First-principles data

HSE06 hybrid DFT predicts that Ti2GaN (P63/mmc) has a calculated band gap of 0.00 eV.

GGA-PBEsol predicts that Ni2CoGe (P4/mmm, tetragonal) has a density of states within about 0.2 eV of the Fermi level of 0.933 states/eV per atom, a mean Fermi velocity of 1.634 10⁵ m/s, a spin polarisation near the Fermi level of -46.62 %, a shear modulus (Hill average) of 105.0 GPa, a Young's modulus (Hill average) of 271.9 GPa and an elastic constant C11 of 315.1 GPa.

HSE06 hybrid DFT gives Nb2NaKO6 (Cm, monoclinic) a calculated smallest direct gap of 3.389 eV.

PET-OMAD-S (machine-learned potential) gives TiLa3Sb5 (P6_3/mcm, hexagonal) (-2% axial strain in the [11-20] direction) a volume of 26.8 Å³/atom.

HISS predicts that Co5CuAl6 (Cmmm) has a net moment of 0.38 μB/atom.

EAM (force field) predicts that Pt3Au7 (Amm2) has a shear modulus (Hill average) of 31.71 GPa, a Young's modulus (Hill average) of 89.88 GPa, a Poisson's ratio (Hill average) of 0.417, a longitudinal speed of sound in a polycrystal of 3.349 km/s, a transverse speed of sound in a polycrystal of 1.262 km/s and an elastic Debye temperature of 167.8 K.

r2SCAN meta-GGA predicts that Pb3Si3N8 (P-6) (+0.8% biaxial strain in the (0001) plane) has a volume of 14.0 Å³/atom.

GGA-PBEsol predicts that AlGaBSb3 (Cm, monoclinic) has an energy of formation of 0.14 eV/atom.

DFT-LDA gives MgCdSn2O4 (Cmmm) (remark: doubtful: it includes the strain energy of another functional's geometry) an energy of formation of -1.50 eV/atom.

GGA-PBEsol gives InAg2F5 (Cmcm, orthorhombic) (-1% biaxial strain parallel to (010)) a calculated smallest direct gap of 1.040 eV.

HSE06 hybrid DFT gives Ag2GeS3 (Cmc2_1, orthorhombic) (+2.4% biaxial strain parallel to (100)) a longest distance from Ge to its first shell of neighbours of 2.371 Å and a strain normal to the (100) plane of -2.684 %.

HSE06+D3(BJ) predicts that C10H8Br2Cl2N2Pt (P-1) (remark: doubtful) has a hole mass (harmonic mean over directions) of 3.394 m_e.

GGA-PBEsol gives MoCaO4 (I4_1/a, tetragonal) (at 16 GPa) an elastic constant C11 of 246.5 GPa, an elastic constant C12 of 147.7 GPa, an elastic constant C13 of 98.23 GPa, an elastic constant C33 of 212.6 GPa and an elastic constant C44 of 43.87 GPa. When MoCaO4 (I41/a) at ambient pressure is measured, the C33 is 126.5 GPa (single crystal) and the C44 is 36.9 GPa (single crystal, 293 K). When MoCaO4 (powellite, I41/a) at ambient pressure is measured, the C11 is 144 GPa (single crystal, 298 K) and the C13 is 47 GPa (single crystal, 298 K). When MoCaO4 (tetragonal 4/m, I41/a) at ambient pressure is measured, the C12 is 66 GPa (single crystal).

GGA-PBEsol gives Nb3MoRu2 (P4/mmm) (+1.5% uniaxial strain along [001]) a volume of 15.8 Å³/atom.

HSE06 hybrid DFT predicts that Al3Cu6Eu2Ba (C2/m, monoclinic) (+2.4% biaxial strain parallel to (010)) has a density of states within about 0.4 eV of the Fermi level of 0.420 states/eV per atom, a spin polarisation near the Fermi level of -1.83 % and a largest spin moment on one atom of 6.979 μB.

HSE12s gives CeFeGa2 (Cmcm) (remark: doubtful: it relaxed to a cell whose proportions differ from the given one's by over 8%) a density of states within about 0.2 eV of the Fermi level of 0.490 states/eV per atom.

r2SCAN meta-GGA gives Al2Pd5Y (I4/mmm, tetragonal) (at 15 GPa) a lattice constant a of 4.005 Å, a lattice constant c of 14.45 Å, a density of 9.668 g/cm³, a mean distance to the nearest neighbour of 2.587 Å, a shortest distance from Al to its first shell of neighbours of 2.505 Å and a longest distance from Al to its first shell of neighbours of 2.833 Å. When Al2Pd5Y (tetragonal ZrNi2Al5-type, I4/mmm) at ambient pressure is measured, a = 4.121, c = 14.822 Å (powder, X-ray diffraction).

r2SCAN meta-GGA predicts that Mg3HgSe3Te (P3m1, trigonal) has a mean electron mass of 0.14 m_e.

PET-OMAD-S (machine-learned potential) predicts that RhTa5 (Cmmm, orthorhombic) (+1% axial strain in the [100] direction) has an energy relative to the unstrained cell of 0.638 meV/atom and a uniaxial stress, positive in tension of 1.207 GPa.

PET-MAD-S 1.6 (machine-learned potential) gives CaFr4P2 (R-3m, rhombohedral) an elastic constant C44 of 7.09 GPa, a Poisson's ratio (Hill average) of 0.349, a longitudinal speed of sound in a polycrystal of 2.098 km/s, a transverse speed of sound in a polycrystal of 1.011 km/s and an elastic Debye temperature of 91.76 K.

r2SCAN+D3(BJ) predicts that Ga7AlTeSe7 (P3m1) (+0.5% uniaxial strain along [1-100]) has an energy relative to the unstrained cell of 0.142 meV/atom and a uniaxial stress, positive in tension of 0.432 GPa.

rev-vdW-DF2 gives CuSiO3 (Pmma, orthorhombic) (-2.4% biaxial strain parallel to (001)) (remark: not the ground state) a net moment of 0.20 μB/atom.

DD-r2SCANH predicts that AlSeCl (Pmmn, orthorhombic) has a calculated band gap of 2.79 eV.

GGA-PBEsol predicts that GaKGeO4 (I-4, tetragonal) has a shear modulus (Hill average) of 22.39 GPa, a Young's modulus (Hill average) of 57.74 GPa, an elastic constant C11 of 104.3 GPa, an elastic constant C12 of 26.29 GPa and an elastic constant C13 of 32.31 GPa.

GGA-PBEsol gives HfTaMn2 (Fm-3m) a density of states within about 0.4 eV of the Fermi level of 0.865 states/eV per atom, a spin polarisation near the Fermi level of -16.47 %, a largest spin moment on one atom of 0.268 μB and an energy relative to the P4/mmm order of 5.722 meV/atom.

r2SCAN meta-GGA gives PbHgCu2S2Se2 (Fmm2, orthorhombic) (lattice fixed to that of Cu2HgGeS2Se2) a density of states within about 0.2 eV of the Fermi level of 0.132 states/eV per atom.

r2SCAN-L gives AgTi (Pm-3m, cubic) a volume of 17.7 Å³/atom. Experiment gives AgTi (P4/mmm) a volume of 17.17 Å³/atom (diffraction).

vdW-DF-C09 gives TaV2 (Cmmm) a density of states within about 0.2 eV of the Fermi level of 1.591 states/eV per atom.

MS-B86bl gives RuMn5 (P-62m, hexagonal) an energy of formation of 0.21 eV/atom.

HSE06 hybrid DFT predicts that CdNiCu4 (P4/mmm, tetragonal) has a calculated band gap of 0.00 eV.

HSE06 hybrid DFT gives MgCd2Hg2Te5 (Imm2) (+4.5% biaxial strain in the (001) plane) a longest distance from Mg to its first shell of neighbours of 2.828 Å and a strain normal to the (001) plane of -6.149 %.

GGA-PBEsol predicts that Pt3Fe (Cmcm, orthorhombic) (lattice fixed to that of FeIr3) has a mean distance to the nearest neighbour of 2.630 Å and a mean distance from the Pt site to its 12 nearest neighbours of 2.667 Å.